Simulation summary

[Boltzmann equation in PET-OMat, on a structure that the potential relaxed and DFT didn't] iron silicide FeSi (P213), temperature: 300: mean LTC at 300 K (phonon Boltzmann equation, machine-learned force field) = 17.36 W m⁻¹ K⁻¹, maximum directional lattice thermal conductivity κ_lat at T = 300 K (BTE with MLIP force constants) = 17.36 W m⁻¹ K⁻¹, lowest principal lattice thermal conductivity (LTC) at 300 K from a phonon BTE calculation with a machine learning potential (MLP) = 17.36 W m⁻¹ K⁻¹, κL,max/κL,min at 300 K (MLIP, BTE) = 1.00, κL,avg (300 K, isotopically pure, BTE, MLIP) = 17.64 W m⁻¹ K⁻¹, phonon ⟨Γ/ω⟩ at 300 K (MLIP, BTE) = 0.61 %; vs measured: thermal conductivity = 10 W/(m K) (298 K)
[Boltzmann equation in PET-MAD, on a structure that the potential relaxed and DFT didn't] Al3As2CuSe2 (P-4m2), temperature: 300, grain: 20: mean LTC at 300 K (phonon Boltzmann equation, machine-learned force field) = 10.16 W m⁻¹ K⁻¹, maximum directional lattice thermal conductivity κ_lat at T = 300 K (BTE with MLIP force constants) = 12.14 W m⁻¹ K⁻¹, lowest principal lattice thermal conductivity (LTC) at 300 K from a phonon BTE calculation with a machine learning potential (MLP) = 6.19 W m⁻¹ K⁻¹, κL,max/κL,min at 300 K (MLIP, BTE) = 1.96, κL,avg (300 K, isotopically pure, BTE, MLIP) = 10.29 W m⁻¹ K⁻¹, phonon ⟨Γ/ω⟩ at 300 K (MLIP, BTE) = 1.08 %
[Boltzmann equation in PET-MAD, on a structure that the potential relaxed and DFT didn't] cadmium gallium sulfide CdGa2S4 (I-4), temperature: 300: mean LTC at 300 K (phonon Boltzmann equation, machine-learned force field) = 7.42 W m⁻¹ K⁻¹, maximum directional lattice thermal conductivity κ_lat at T = 300 K (BTE with MLIP force constants) = 7.49 W m⁻¹ K⁻¹, lowest principal lattice thermal conductivity (LTC) at 300 K from a phonon BTE calculation with a machine learning potential (MLP) = 7.27 W m⁻¹ K⁻¹, κL,max/κL,min at 300 K (MLIP, BTE) = 1.03, κL,avg (300 K, isotopically pure, BTE, MLIP) = 7.62 W m⁻¹ K⁻¹, phonon ⟨Γ/ω⟩ at 300 K (MLIP, BTE) = 1.09 %
[Boltzmann equation in PET-MAD, on a structure that the potential relaxed and DFT didn't] Se4SiZn2 (I-4), temperature: 300: mean LTC at 300 K (phonon Boltzmann equation, machine-learned force field) = 7.30 W m⁻¹ K⁻¹, maximum directional lattice thermal conductivity κ_lat at T = 300 K (BTE with MLIP force constants) = 7.75 W m⁻¹ K⁻¹, lowest principal lattice thermal conductivity (LTC) at 300 K from a phonon BTE calculation with a machine learning potential (MLP) = 6.38 W m⁻¹ K⁻¹, κL,max/κL,min at 300 K (MLIP, BTE) = 1.21, κL,avg (300 K, isotopically pure, BTE, MLIP) = 7.58 W m⁻¹ K⁻¹, phonon ⟨Γ/ω⟩ at 300 K (MLIP, BTE) = 0.86 %
[Boltzmann equation in PET-MAD, on a structure that the potential relaxed and DFT didn't] AsRuTe (P21/c), temperature: 300: mean LTC at 300 K (phonon Boltzmann equation, machine-learned force field) = 19.67 W m⁻¹ K⁻¹, maximum directional lattice thermal conductivity κ_lat at T = 300 K (BTE with MLIP force constants) = 20.35 W m⁻¹ K⁻¹, lowest principal lattice thermal conductivity (LTC) at 300 K from a phonon BTE calculation with a machine learning potential (MLP) = 18.37 W m⁻¹ K⁻¹, κL,max/κL,min at 300 K (MLIP, BTE) = 1.11, κL,avg (300 K, isotopically pure, BTE, MLIP) = 21.28 W m⁻¹ K⁻¹, phonon ⟨Γ/ω⟩ at 300 K (MLIP, BTE) = 0.25 %
[Boltzmann equation in PET-MAD, on a structure that the potential relaxed and DFT didn't] SnS (Pnma), temperature: 300: mean LTC at 300 K (phonon Boltzmann equation, machine-learned force field) = 2.27 W m⁻¹ K⁻¹, maximum directional lattice thermal conductivity κ_lat at T = 300 K (BTE with MLIP force constants) = 4.04 W m⁻¹ K⁻¹, lowest principal lattice thermal conductivity (LTC) at 300 K from a phonon BTE calculation with a machine learning potential (MLP) = 0.96 W m⁻¹ K⁻¹, κL,max/κL,min at 300 K (MLIP, BTE) = 4.21, κL,avg (300 K, isotopically pure, BTE, MLIP) = 2.31 W m⁻¹ K⁻¹, phonon ⟨Γ/ω⟩ at 300 K (MLIP, BTE) = 2.42 %; vs measured: thermal conductivity = 1.918 W/(m K) (polycrystal, 99% dense, 323 K, total conductivity from thermal diffusivity)
[Boltzmann equation in PET-MAD, on a structure that the potential relaxed and DFT didn't] MgN2Si (Pna21), temperature: 300: mean LTC at 300 K (phonon Boltzmann equation, machine-learned force field) = 48.57 W m⁻¹ K⁻¹, maximum directional lattice thermal conductivity κ_lat at T = 300 K (BTE with MLIP force constants) = 49.89 W m⁻¹ K⁻¹, lowest principal lattice thermal conductivity (LTC) at 300 K from a phonon BTE calculation with a machine learning potential (MLP) = 46.32 W m⁻¹ K⁻¹, κL,max/κL,min at 300 K (MLIP, BTE) = 1.08, κL,avg (300 K, isotopically pure, BTE, MLIP) = 50.63 W m⁻¹ K⁻¹, phonon ⟨Γ/ω⟩ at 300 K (MLIP, BTE) = 0.46 %
[Boltzmann equation in PET-OMat, on a structure that the potential relaxed and DFT didn't] calcium vanadium oxide CaV3O8 (P21/m), temperature: 300 (remark: without scattering by spins): mean LTC at 300 K (phonon Boltzmann equation, machine-learned force field) = 2.24 W m⁻¹ K⁻¹, maximum directional lattice thermal conductivity κ_lat at T = 300 K (BTE with MLIP force constants) = 3.37 W m⁻¹ K⁻¹, lowest principal lattice thermal conductivity (LTC) at 300 K from a phonon BTE calculation with a machine learning potential (MLP) = 1.21 W m⁻¹ K⁻¹, κL,max/κL,min at 300 K (MLIP, BTE) = 2.79, κL,avg (300 K, isotopically pure, BTE, MLIP) = 2.24 W m⁻¹ K⁻¹, lattice contribution to the a-axis thermal conductivity at 300 K (MLFF + BTE) = 1.26 W m⁻¹ K⁻¹
[Boltzmann equation in PET-MAD, on a structure that the potential relaxed and DFT didn't] GeIn2P4Zn (I-42m), temperature: 300, grain: 20: mean LTC at 300 K (phonon Boltzmann equation, machine-learned force field) = 27.38 W m⁻¹ K⁻¹, maximum directional lattice thermal conductivity κ_lat at T = 300 K (BTE with MLIP force constants) = 27.67 W m⁻¹ K⁻¹, lowest principal lattice thermal conductivity (LTC) at 300 K from a phonon BTE calculation with a machine learning potential (MLP) = 26.79 W m⁻¹ K⁻¹, κL,max/κL,min at 300 K (MLIP, BTE) = 1.03, κL,avg (300 K, isotopically pure, BTE, MLIP) = 28.21 W m⁻¹ K⁻¹, phonon ⟨Γ/ω⟩ at 300 K (MLIP, BTE) = 0.60 %
[Boltzmann equation in PET-MAD, on a structure that the potential relaxed and DFT didn't] silver gallium oxide AgGaO2 (R-3m), temperature: 300: mean LTC at 300 K (phonon Boltzmann equation, machine-learned force field) = 21.69 W m⁻¹ K⁻¹, maximum directional lattice thermal conductivity κ_lat at T = 300 K (BTE with MLIP force constants) = 26.00 W m⁻¹ K⁻¹, lowest principal lattice thermal conductivity (LTC) at 300 K from a phonon BTE calculation with a machine learning potential (MLP) = 19.54 W m⁻¹ K⁻¹, κL,max/κL,min at 300 K (MLIP, BTE) = 1.33, κL,avg (300 K, isotopically pure, BTE, MLIP) = 21.97 W m⁻¹ K⁻¹, phonon ⟨Γ/ω⟩ at 300 K (MLIP, BTE) = 1.60 %
[Boltzmann equation in PET-OMat, on a structure that the potential relaxed and DFT didn't] PbMn2O6 (P-31m), temperature: 300 (remark: without scattering by spins): mean LTC at 300 K (phonon Boltzmann equation, machine-learned force field) = 13.05 W m⁻¹ K⁻¹, maximum directional lattice thermal conductivity κ_lat at T = 300 K (BTE with MLIP force constants) = 13.46 W m⁻¹ K⁻¹, lowest principal lattice thermal conductivity (LTC) at 300 K from a phonon BTE calculation with a machine learning potential (MLP) = 12.21 W m⁻¹ K⁻¹, κL,max/κL,min at 300 K (MLIP, BTE) = 1.10, κL,avg (300 K, isotopically pure, BTE, MLIP) = 13.09 W m⁻¹ K⁻¹, lattice contribution to the a-axis thermal conductivity at 300 K (MLFF + BTE) = 13.46 W m⁻¹ K⁻¹
[Boltzmann equation in PET-MAD, on a structure that the potential relaxed and DFT didn't] CdSb4O9 (P2/c), temperature: 300: mean LTC at 300 K (phonon Boltzmann equation, machine-learned force field) = 2.74 W m⁻¹ K⁻¹, maximum directional lattice thermal conductivity κ_lat at T = 300 K (BTE with MLIP force constants) = 3.43 W m⁻¹ K⁻¹, lowest principal lattice thermal conductivity (LTC) at 300 K from a phonon BTE calculation with a machine learning potential (MLP) = 2.07 W m⁻¹ K⁻¹, κL,max/κL,min at 300 K (MLIP, BTE) = 1.65, κL,avg (300 K, isotopically pure, BTE, MLIP) = 2.74 W m⁻¹ K⁻¹, phonon ⟨Γ/ω⟩ at 300 K (MLIP, BTE) = 2.64 %
[Boltzmann equation in PET-MAD, on a structure that the potential relaxed and DFT didn't] magnesium rhodium oxide MgRh2O4 (Fd-3m), temperature: 300, grain: 50: mean LTC at 300 K (phonon Boltzmann equation, machine-learned force field) = 52.43 W m⁻¹ K⁻¹, maximum directional lattice thermal conductivity κ_lat at T = 300 K (BTE with MLIP force constants) = 52.43 W m⁻¹ K⁻¹, lowest principal lattice thermal conductivity (LTC) at 300 K from a phonon BTE calculation with a machine learning potential (MLP) = 52.43 W m⁻¹ K⁻¹, κL,max/κL,min at 300 K (MLIP, BTE) = 1.00, κL,avg (300 K, isotopically pure, BTE, MLIP) = 52.69 W m⁻¹ K⁻¹, phonon ⟨Γ/ω⟩ at 300 K (MLIP, BTE) = 0.55 %
[Boltzmann equation in PET-MAD, on a structure that the potential relaxed and DFT didn't] zinc gallium aluminum oxide Zn3GaAlO6 (R3m), temperature: 300: mean LTC at 300 K (phonon Boltzmann equation, machine-learned force field) = 13.71 W m⁻¹ K⁻¹, maximum directional lattice thermal conductivity κ_lat at T = 300 K (BTE with MLIP force constants) = 15.67 W m⁻¹ K⁻¹, lowest principal lattice thermal conductivity (LTC) at 300 K from a phonon BTE calculation with a machine learning potential (MLP) = 9.80 W m⁻¹ K⁻¹, κL,max/κL,min at 300 K (MLIP, BTE) = 1.60, κL,avg (300 K, isotopically pure, BTE, MLIP) = 14.19 W m⁻¹ K⁻¹, phonon ⟨Γ/ω⟩ at 300 K (MLIP, BTE) = 1.93 %
[Boltzmann equation in PET-MAD, on a structure that the potential relaxed and DFT didn't] cadmium telluride CdTe (F-43m), temperature: 300: mean LTC at 300 K (phonon Boltzmann equation, machine-learned force field) = 5.91 W m⁻¹ K⁻¹, maximum directional lattice thermal conductivity κ_lat at T = 300 K (BTE with MLIP force constants) = 5.91 W m⁻¹ K⁻¹, lowest principal lattice thermal conductivity (LTC) at 300 K from a phonon BTE calculation with a machine learning potential (MLP) = 5.91 W m⁻¹ K⁻¹, κL,avg (300 K, isotopically pure, BTE, MLIP) = 6.05 W m⁻¹ K⁻¹, phonon ⟨Γ/ω⟩ at 300 K (MLIP, BTE) = 3.14 %, MLIP-BTE fraction of phonon thermal conductivity arising from intermode tunneling at 300 K = 2.22 %; vs measured: thermal conductivity = 0.06 W/(cm K), or 6 W/(m K) (zincblende)
[Boltzmann equation in PET-MAD, on a structure that the potential relaxed and DFT didn't] CdSe (P63mc), temperature: 300: mean LTC at 300 K (phonon Boltzmann equation, machine-learned force field) = 6.95 W m⁻¹ K⁻¹, maximum directional lattice thermal conductivity κ_lat at T = 300 K (BTE with MLIP force constants) = 7.62 W m⁻¹ K⁻¹, lowest principal lattice thermal conductivity (LTC) at 300 K from a phonon BTE calculation with a machine learning potential (MLP) = 6.62 W m⁻¹ K⁻¹, κL,max/κL,min at 300 K (MLIP, BTE) = 1.15, κL,avg (300 K, isotopically pure, BTE, MLIP) = 7.09 W m⁻¹ K⁻¹, phonon ⟨Γ/ω⟩ at 300 K (MLIP, BTE) = 3.30 %; vs measured: CdSe (hexagonal, P63mc): thermal conductivity = 0.09 W/(cm K)